DFT results

Li$_2$Ba$_2$STeF$_2$ [P4mm, no. 99]
functional: DFT (LDA)
average volume per atom: 20.8 Å³ per atom

carbon dioxide phase I, under an applied pressure of 1.5 GPa
functional: PET-OMAD-S+D3(BJ) (machine-learned potential)
average volume per atom: 12.7 Å³ per atom
observed: CO2 (Pa-3) at ambient pressure: volume = 14.82 Å³/atom (150 K, diffraction)

Sb4Ta2O11 [P-1], +3% biaxial strain in the (001) plane
functional: MACE-MPA-0+D3(BJ) (machine-learned potential)
average volume per atom: 15.3 Å³ per atom

AgPd$_2$Mg [Fm$\bar{3}$m, no. 225]
functional: DFT (LDA)
average volume per atom: 15.0 Å³ per atom

GaRhSc [Pnma, no. 62]
functional: DFT-PBEsol
average volume per atom: 16.6 Å³ per atom

AuLa$_3$O$_6$ [P2/m, no. 10]
functional: DFT-PBEsol
average volume per atom: 15.1 Å³ per atom

Al$_4$Ga$_4$Se$_7$S [P3m1, no. 156]
functional: rVV10
average volume per atom: 25.3 Å³ per atom

InIr$_2$Nb$_2$ [P4/mbm, no. 127]
functional: BEEF-vdW
average volume per atom: 17.9 Å³ per atom

SrMoO$_3$ (strontium molybdenum trioxide) [Imma, no. 74], uniaxial strain ∥ [001]: +1.5%
functional: DFT-PBEsol
average volume per atom: 12.4 Å³ per atom

Zn$_2$MgO$_3$ [P$\bar{3}$m1, no. 164]
functional: WC
average volume per atom: 9.6 Å³ per atom

BiTe [P63/mmc]
functional: MS1
average volume per atom: 32.3 Å³ per atom
observed: BiTe (P-3m1): volume = 33.89 Å³/atom (diffraction)

GaInSSe [P6$_3$mc, no. 186]
functional: BEEF-vdW
average volume per atom: 28.2 Å³ per atom